First-principles data

cubic K₂SCl₆ [Fm-3m] by WC => volume 24.8 Å³ per atom
monoclinic La₂RuRh₃Si₂P₂ [C2] by MACE-MPA-0 (machine-learned potential) => volume 17.2 Å³ per atom
tetragonal CaGa₂Al₂ [P4/nmm] by r²SCAN => volume 20.0 Å³ per atom [experiment: CaGa2Al2 (I4/mmm): volume = 20.16 Å³/atom (diffraction)]
hexagonal ordered YAs₀.₅Sb₀.₅ [P6₃/mmc] by r²SCAN => volume 27.5 Å³ per atom
hexagonal chromium mononitride [P6₃/mmc] by PET-OMat-S (machine-learned potential) => volume 8.1 Å³ per atom [experiment: CrN (Fm-3m): volume = 8.92 Å³/atom (diffraction)]
tetragonal Rh₂NiInB [P4/mmm] by HSE03 => volume 13.0 Å³ per atom
trigonal Zr₁₂ON₃ [P312] by MACE-MPA-0 (machine-learned potential) => volume 18.2 Å³ per atom
tetragonal Co₃Pt₄Ni [I4/mmm] by r²SCAN => volume 13.3 Å³ per atom
Nb2CoIr5 [I4/mmm] by PET-OMat-S (machine-learned potential) => volume 14.7 Å³ per atom
Ba4Mo2S7O [C2/m] by GGA-PBEsol => volume 22.8 Å³ per atom
Cu8Sb [I4/mmm] by r²SCAN => volume 12.7 Å³ per atom
Ti3MoCo2SiGe2 [Pm] by BEEF-vdW => volume 14.3 Å³ per atom
tetragonal YPt₅Al₂ [I4/mmm] by r²SCAN => volume 15.8 Å³ per atom
IrAu5 [P-1] by HSE (remark: doubtful) => volume 16.9 Å³ per atom
orthorhombic ordered Ba₀.₅Sr₀.₅CaZnN₂ [Amm2] by HSE => volume 18.7 Å³ per atom
Ti2ZnAl [P4/mmm] by r²SCAN => volume 15.6 Å³ per atom
triclinic RbSnCl₂I [P-1] by r²SCAN => volume 37.0 Å³ per atom
tetragonal Cs₂CuBrCl₆ [I4/mmm] by GGA-PBEsol => volume 29.1 Å³ per atom
tetragonal Cs₂MoOF₅ [I4mm] by r²SCAN => volume 21.0 Å³ per atom
monoclinic TlAuI₆ [C2/m] by PET-MAD-S 1.6 (machine-learned potential) => volume 41.3 Å³ per atom
tetragonal Mg₄Co₃IrSn₄ [I-42m] by GGA-PBEsol => volume 18.2 Å³ per atom
tetragonal Sc₂Ag₂CrW₃O₁₆ [P-4m2] by r²SCAN => volume 13.5 Å³ per atom
Cs3TaO4 [I-42m] by r²SCAN => volume 27.6 Å³ per atom
hexagonal CaLa₂Au₆ [P6/mmm] by HSE => volume 24.1 Å³ per atom